Computed values

Q: What does mBEEF give for orthorhombic Ba2PtSi (Amm2)?
A: The density of states within about 0.4 eV of the Fermi energy is 0.551 states/eV per atom.

Task: estimate the PET-MAD-S 1.6 (machine-learned potential) result for tetragonal Ca3MgAg2 (P4/mmm).
Answer: lowest ω_opt(Γ) (< 0 if imaginary) 61.45 1/cm

Task: estimate the PBEsol result for the Vac_P× defect (site 1 of 6) in monoclinic GaAl4B3P8 (Cm) (32-atom cell, μi = μi(pure element)).
Answer: ΔEf 2.0 eV

Q: What does HSE06 give for the (001) facet of orthorhombic YWN3 (Cmcm) (12.0 Å thick film)?
A: The ionization energy is 7.1 eV.

Q: What does r²SCAN give for the N_As defect in NiAs-type AlAs (P63/mmc) (1 in every 24 substituted) (remark: doubtful)?
A: The density of states within about 0.4 eV of the Fermi energy is 0.182 states/eV per atom.

Task: estimate the LDA result for a neutral Mo vacancy (next to 8 Mo) in TaMo2 (P4/mmm) (24-atom cell, Ta-rich) (remark: doubtful: it includes the strain energy of another functional's geometry).
Answer: ΔEf 4.5 eV

Q: What does r²SCAN give for the (100) facet of tetragonal SrAu2ZnSn (I-4m2) (6.6 Å thick film) (remark: doubtful)?
A: The density of states within about 0.2 eV of the Fermi energy is 0.500 states/eV per atom.

Task: estimate the HSEsol result for orthorhombic Sr2Rh3Sb4 (Fmmm).
Answer: calculated band gap Eg 0.0 eV

Task: estimate the vdW-DF-C09 result for orthorhombic CaMgLaPt2 (F222).
Answer: density of states within about 0.4 eV of the Fermi energy 0.548 states/eV per atom

Task: estimate the r²SCAN+rVV10 result for the Vac_Bi× defect in rhombohedral NaFe2BiO6 (R3) (40-atom simulation cell).
Answer: M_tot per cell 29 μB and largest on-site spin moment 3.173 μB

Task: estimate the HSE06 result for the Br_Se defect in a sheet of ScSbSeTe2 (1 in every 4 substituted) (remark: doubtful: it includes the strain energy of another functional's geometry).
Answer: substitution energy 0.8 eV

Q: What does HSE06 give for a (010) film of Li2PbO3 (about 14 Å thick, with Cr for the outermost Pb) (remark: doubtful: this k-mesh is coarse for a metal)?
A: The ionization energy is 7.0 eV.

Q: What does HSE03 give for the (11-20) facet of rhombohedral Ni2CuAl5 (R3m) (4.2 Å thick film) (remark: doubtful: it includes the strain energy of another functional's geometry)?
A: The surface energy σ is 1.4 J/m².

Q: What does PBEsol give for the Sr_La defect in orthorhombic La2Zn3GaGe4 (C222) (1 in every 6 substituted)?
A: The substitution energy is 0.3 eV.

Task: estimate the SevenNet-l3i5 (machine-learned potential) result for the (110) facet of tetragonal Fe2PtAu (P4/mmm) (7.6 Å thick film).
Answer: surface energy σ 1.9 J/m²

Task: estimate the TASK result for the Vac_S× defect (next to 3 Cd and 1 Zn) in trigonal CdZn5S2Se4 (P3m1) (36-atom simulation cell).
Answer: calculated widest gap in the density of states around EF 2.613 eV and calculated electronic gap between occupied and empty levels 2.613 eV

Q: What does HSE06@PBE give for WMoS2Se2 (P-6m2)?
A: The calculated widest gap in the density of states around EF is 0.963 eV and the calculated electronic gap between occupied and empty levels is 0.963 eV.
Experimentally, WMoS2Se2 (alloy, P63/mmc) has an optical gap of 1.74 eV (nanostructure, UV-Vis absorbance).

Q: What does r²SCAN give for the Ti_i× defect in trigonal TiWP2 (P-3m1) (36-atom simulation cell)?
A: The density of states within about 0.4 eV of the Fermi energy is 0.452 states/eV per atom.

Q: What does r²SCAN give for tetragonal Mg2CdHgTe4 (I-4)?
A: The calculated widest gap in the density of states around EF is 1.572 eV and the calculated electronic gap between occupied and empty levels is 1.572 eV.

Task: estimate the HSE06 result for tetragonal AlGaGe4Sb2 (I-4) (remark: doubtful).
Answer: me* 0.13 m0

Q: What does PBEsol give for VFe3 (Fmmm) (remark: doubtful)?
A: The density of states within about 0.4 eV of the Fermi energy is 1.007 states/eV per atom, the degree of spin polarisation around EF is -34.20 % and the largest on-site spin moment is 2.086 μB.

Task: estimate the HSE06 result for the Br_Cl defect (site 1 of 2) in tetragonal Cs2NbOCl5 (I4mm) (1 in every 20 substituted).
Answer: substitution energy 0.4 eV

Q: What does LDA give for the B_i× defect in tetragonal Mg2RuPt9 (P4/mmm) (24-atom simulation cell)?
A: The density of states within about 0.4 eV of the Fermi energy is 0.887 states/eV per atom.

Q: What does r²SCAN+D3(BJ)+SOC give for a two-dimensional structure of monoclinic NbSn2PtS8 (P2/m) (1 monolayer)?
A: The ΔHf is -0.6 eV per atom.